Calculated properties

r²SCAN+U gives Mn$_{3}$Zn$_{2}$MgO$_{8}$ (No. 1) a shear modulus of 65.8 GPa, a Young's modulus of 172 GPa, a Poisson ratio of 0.31, a density of 5.11 g/cm³, a hydrostatic bulk modulus of 140 GPa and a universal anisotropy index of 0.89.
r²SCAN+rVV10 gives vacancy-ordered double perovskite rubidium hexachloropalladate a shear modulus of 11.0 GPa, a Young's modulus of 27.9 GPa, a Poisson ratio of 0.27, a density of 3.47 g/cm³, a hydrostatic bulk modulus of 19.8 GPa and a universal anisotropy index of 0.43.
DFT (r2SCAN) predicts that NbCoIr (P63/mmc) has a shear modulus of 121 GPa, a Young's modulus of 313 GPa, a Poisson ratio of 0.30, a density of 13.7 g/cm³, a hydrostatic bulk modulus of 261 GPa and a universal anisotropy index of 0.44.
DFT (r2SCAN) predicts that ZrDy$_{2}$S$_{5}$ (No. 62) has a shear modulus of 49.2 GPa, a Young's modulus of 125 GPa, a Poisson ratio of 0.27, a density of 5.90 g/cm³, a hydrostatic bulk modulus of 91.3 GPa and a universal anisotropy index of 0.10.
DFT (r2SCAN) gives Mn$_{2}$ZrSi$_{2}$ (No. 139) a shear modulus of 94.1 GPa, a Young's modulus of 235 GPa, a Poisson ratio of 0.25, a density of 5.90 g/cm³, a hydrostatic bulk modulus of 156 GPa and a universal anisotropy index of 0.78.
DFT (r2SCAN) gives CuMg$_{5}$ (No. 123) a shear modulus of 24.1 GPa, a Young's modulus of 61.5 GPa, a Poisson ratio of 0.28, a density of 2.55 g/cm³, a hydrostatic bulk modulus of 45.5 GPa and a universal anisotropy index of 1.4.
DFT (r2SCAN) predicts that two-layer pseudowollastonite (CaSiO3) (C2/c) has a shear modulus of 51.3 GPa, a Young's modulus of 129 GPa, a Poisson ratio of 0.26, a density of 2.92 g/cm³, a hydrostatic bulk modulus of 87.5 GPa and a universal anisotropy index of 0.47. Experimentally, it has a density of 2.9 g/cm³ (pseudowollastonite) and a bulk modulus of 76 GPa (single crystal, single-crystal XRD in diamond anvil cell to 13.6 GPa).
r²SCAN+U predicts that MoTaMg$_{2}$O$_{6}$ (No. 11) has a shear modulus of 86.7 GPa, a Young's modulus of 225 GPa, a Poisson ratio of 0.30, a density of 6.42 g/cm³, a hydrostatic bulk modulus of 183 GPa and a universal anisotropy index of 0.40.
DFT (r2SCAN) predicts that strontium dicarbide-II has a shear modulus of 15.9 GPa, a Young's modulus of 42.9 GPa, a Poisson ratio of 0.35, a density of 3.21 g/cm³, a hydrostatic bulk modulus of 46.9 GPa and a universal anisotropy index of 5.8. As measured, SrC2 (tetragonal, I4/mmm) has a density of 3.2 g/cm³.
r²SCAN+rVV10 gives K$_{2}$Cd(SeCN)$_{4}$·2H$_{2}$O (No. 15) a shear modulus of 6.1 GPa, a Young's modulus of 16.2 GPa, a Poisson ratio of 0.31, a density of 2.83 g/cm³, a hydrostatic bulk modulus of 14.3 GPa and a universal anisotropy index of 0.81.
r²SCAN+rVV10 gives C$_{13}$H$_{14}$Br$_{2}$ (No. 2) a shear modulus of 4.6 GPa, a Young's modulus of 11.8 GPa, a Poisson ratio of 0.28, a density of 1.81 g/cm³, a hydrostatic bulk modulus of 8.7 GPa and a universal anisotropy index of 3.7.
DFT (r2SCAN) gives La3MgAg4 (P4/mmm) a shear modulus of 10.9 GPa, a Young's modulus of 30.6 GPa, a Poisson ratio of 0.41, a density of 7.09 g/cm³, a hydrostatic bulk modulus of 53.8 GPa and a universal anisotropy index of 1.1.
r²SCAN+rVV10 gives AuCsTe$_{3}$ (No. 15) a shear modulus of 7.3 GPa, a Young's modulus of 19.3 GPa, a Poisson ratio of 0.32, a density of 6.31 g/cm³, a hydrostatic bulk modulus of 17.3 GPa and a universal anisotropy index of 2.8.
r²SCAN+rVV10 predicts that VN$_{3}$S$_{2}$Cl$_{2}$ (No. 2) has a shear modulus of 10.8 GPa, a Young's modulus of 26.8 GPa, a Poisson ratio of 0.25, a density of 2.61 g/cm³, a hydrostatic bulk modulus of 17.0 GPa and a universal anisotropy index of 1.9.
DFT (r2SCAN) gives FeSi$_{2}$ (iron disilicide) (No. 64) a shear modulus of 147 GPa, a Young's modulus of 354 GPa, a Poisson ratio of 0.20, a density of 5.08 g/cm³, a hydrostatic bulk modulus of 197 GPa and a universal anisotropy index of 0.02. When it is measured, the Young's modulus is 205 GPa, the density is 4.74 g/cm³ and the bulk modulus is 243.5 GPa.
DFT (r2SCAN) gives Ru$_{2}$CeP$_{2}$ (No. 139) a shear modulus of 102 GPa, a Young's modulus of 246 GPa, a Poisson ratio of 0.21, a density of 8.31 g/cm³, a hydrostatic bulk modulus of 128 GPa and a universal anisotropy index of 0.77.
r²SCAN+rVV10 gives C24H27NO6 (P1) a shear modulus of 4.6 GPa, a Young's modulus of 12.3 GPa, a Poisson ratio of 0.34, a density of 1.38 g/cm³, a hydrostatic bulk modulus of 12.6 GPa and a universal anisotropy index of 1.9.
DFT (r2SCAN) predicts that SrMgZnSi2 (I-4m2) has a shear modulus of 45.4 GPa, a Young's modulus of 110 GPa, a Poisson ratio of 0.21, a density of 3.75 g/cm³, a hydrostatic bulk modulus of 62.2 GPa and a universal anisotropy index of 0.08.
DFT (r2SCAN) predicts that CuC$_{2}$N$_{8}$·H$_{2}$O (No. 15) has a shear modulus of 20.6 GPa, a Young's modulus of 54.7 GPa, a Poisson ratio of 0.33, a density of 2.49 g/cm³, a hydrostatic bulk modulus of 31.6 GPa and a universal anisotropy index of 5.5.
DFT (r2SCAN) predicts that SnCuY$_{3}$S$_{7}$ (No. 173) has a shear modulus of 30.6 GPa, a Young's modulus of 79.2 GPa, a Poisson ratio of 0.29, a density of 4.35 g/cm³, a hydrostatic bulk modulus of 63.2 GPa and a universal anisotropy index of 0.29. Experiment gives it a density of 4.468 g/cm³ (hexagonal, X-ray density).
DFT (r2SCAN) predicts that AlRhTm (No. 62) has a shear modulus of 38.8 GPa, a Young's modulus of 105 GPa, a Poisson ratio of 0.36, a density of 9.01 g/cm³, a hydrostatic bulk modulus of 121 GPa and a universal anisotropy index of 1.0.
DFT (r2SCAN) predicts that Ga$_{2}$NiLa$_{8}$ (No. 12) has a shear modulus of 13.8 GPa, a Young's modulus of 37.0 GPa, a Poisson ratio of 0.34, a density of 6.65 g/cm³, a hydrostatic bulk modulus of 35.9 GPa and a universal anisotropy index of 1.9.
DFT (r2SCAN) predicts that CoFeY$_{2}$Ge$_{2}$C (No. 8) has a shear modulus of 67.0 GPa, a Young's modulus of 167 GPa, a Poisson ratio of 0.24, a density of 6.56 g/cm³, a hydrostatic bulk modulus of 108 GPa and a universal anisotropy index of 0.72.
r²SCAN+rVV10 gives C$_{14}$H$_{12}$F$_{12}$I$_{2}$N$_{2}$ (No. 2) a shear modulus of 6.1 GPa, a Young's modulus of 16.0 GPa, a Poisson ratio of 0.30, a density of 2.39 g/cm³, a hydrostatic bulk modulus of 11.0 GPa and a universal anisotropy index of 6.4.